Computed values

With r2SCAN, against HSE06's band edges, we obtain for the hydrogen interstitial in Li3GaO3 (space group C2221) an interstitial hydrogen's donor level below the conduction-band bottom of 1.28 eV, a defect's acceptor level, above the valence-band top of 4.14 eV and a defect's deepest level, from the nearer band edge of 1.28 eV.
With r²SCAN, we obtain for ThIrSn (space group P-62m) a density of 13.22 g/cm³, an energy above competing phases of -131 meV/atom, a cohesive energy of 6.38 eV/atom and a states at Fermi level of 0.21 per eV per atom.
With HSE06+D3, we obtain for Zn2TaN3 (space group Cmc21) a calculated band gap of 3.58 eV. Experimentally, Zn2TaN3 (alloy, P63mc) has a band gap of 2.4 eV (film, UV-Vis absorption).
Calculations on CoTaTe2 (space group P3m1) with r²SCAN yield a net magnetic moment of 0.00 μB/atom.
With our DFT code (PBEsol), we obtain for Si: silicon with 1 C and 2 Si added, structure ff8e23 an energy from the start of -1.08 eV.
With r2SCAN+rVV10, we obtain for La3Ni4I (space group P-6m2) (remark: the magnetic order is undecided) a net magnetic moment of 0.00 μB/atom.
Calculations on ScOI (scandium oxyiodide) (space group R-3m) with r2SCAN+rVV10 yield a density of 5.11 g/cm³, an energy above competing phases of 95 meV/atom and a cohesive energy of 5.58 eV/atom.
Calculations on Ag2ZnSnS4 (space group I-4) with r2SCAN+rVV10 yield a net magnetic moment of 0.00 μB/atom.
Calculations on KTlCO3 (space group C2/c) with HSE06 yield a calculated band gap of 4.52 eV.
With r²SCAN, we obtain for Mg3Zr (space group I-43m) a net magnetic moment of 0.00 μB/atom.
With r2SCAN+rVV10, we obtain for SnSi2O6 (space group C2/c) a volume of 12.0 Å³/atom.
With r²SCAN, we obtain for La2MgAl2S7 (space group P21) a density of 3.29 g/cm³ and a cohesive energy of 4.96 eV/atom.
With r²SCAN, we obtain for RaPdP (space group P21/c) a formation energy of -1.00 eV/atom.
With r2SCAN+rVV10, we obtain for ZnIn2S4 (zinc indium sulfide) (space group P3m1) a density of 4.43 g/cm³ and a cohesive energy of 3.50 eV/atom. As measured, ZnIn2S4 ((III)a layered polytype, R3m) has a density of 4.38 g/cm³.
Calculations on Sb in Ag at 400 °C and −1.4 GPa with PBEsol barriers and modes in the five-frequency model (remark: positive pressure is hydrostatic tension) yield a log10 of the solute's D in cm²/s of -14.52.
Calculations on TlIF4 (space group P4/m) with r²SCAN yield a density-of-states mass of the electrons of 3.62 mₑ, an electron mass in the lightest direction of 0.86 mₑ, an electron mass in the heaviest direction of 1.10 mₑ, an electrons' distance to the next band at their edge of 0.00 eV, a density-of-states mass of the holes of 7.45 mₑ and a hole mass in the lightest direction of 0.56 mₑ.
With r2SCAN+U, we obtain for Pb2NiF6 (space group I4/mmm) a density of 7.99 g/cm³.
With r2SCAN+rVV10, we obtain for Ge8Sb2Te11 (space group P-3m1) a formation energy of -0.05 eV/atom.
Calculations on interstitial H in Zn4SiTe6 (space group P-421m) with the study of a defect (r2SCAN+rVV10, against HSE06's band edges) yield a defect's formation energy in mid-gap, under the growth that favours it of 1.72 eV and a formation energy of interstitial H⁺ at the valence-band top of 0.81 eV.
With VASP (mBJ), we obtain for a doped Ga4AsP3 layer (d = 0.5 µm, N = 1·10¹⁵ cm⁻³) (remark: an upper limit) a log10 of the tunnelling current at breakdown of -20 A/cm².
Calculations on BaZnO2 (barium zincate) (space group P3121) with HSE06 yield a calculated band gap of 3.94 eV.
Calculations on MoTe2:Ti ([Ti] = 10^18.5 cm⁻³, growth temperature 650 °C, anion share 0.3) with VASP (PBEsol) yield a log10 of the holes per cm³ of 18.33, an acceptor level of 0.141 eV, a log10 of the solubility per cm³ of 19.30 and a supersaturation of -0.186 eV.
With r²SCAN, we obtain for ordered Ta0.8Nb0.2C (space group R-3m) a volume of 11.1 Å³/atom.
Calculations on AgAlO2 (space group Pna21) with r2SCAN+rVV10 yield a formation energy of -2.12 eV/atom.